Crystal, Symmetry, System, Theory, Remark, Result, measured
hexagonal niobium monoarsenide (NbAs), P-6m2, -, PBEsol, doubtful, resistivity at 300 K 22.0 μΩ cm, "NbAs (I41md): resistivity 281 μΩ cm (polycrystal, 300 K, four-probe)"
trigonal AlFHgS, P3m1, -, vdW-DF3-opt2, -, lowest optical phonon at the zone centre (negative if imaginary) 26.46 cm⁻¹, -
In3Al2P4Sb, R3m, "+4.5% biaxial strain in the (0001) plane, other dimensions held", mBEEF, -, density of states within about 0.2 eV of the Fermi level 0.022 states/eV per atom, -
monoclinic ordered NbSe0.5S1.5, Cm, -, HSE06+D3(BJ), -, calculated band gap 0.00 eV, -
SbBP2, P3m1, -, HSEsol, without LO-TO splitting, highest zone-center phonon 703 cm-1, -
trigonal BaCdO2, P3121, with the lattice vectors of BaZnO2, HSE06+BSE, -, refractive index at 589 nm with excitons 2.270, -
monoclinic O6Sr5Zn, C2/m, -, PBEsol+D3, doubtful: it includes the strain energy of another functional's geometry, formation energy -2.52 eV/atom, -
tetragonal Br5ClCs2Si, I4mm, -, PBEsol, -, formation energy -1.44 eV/atom, -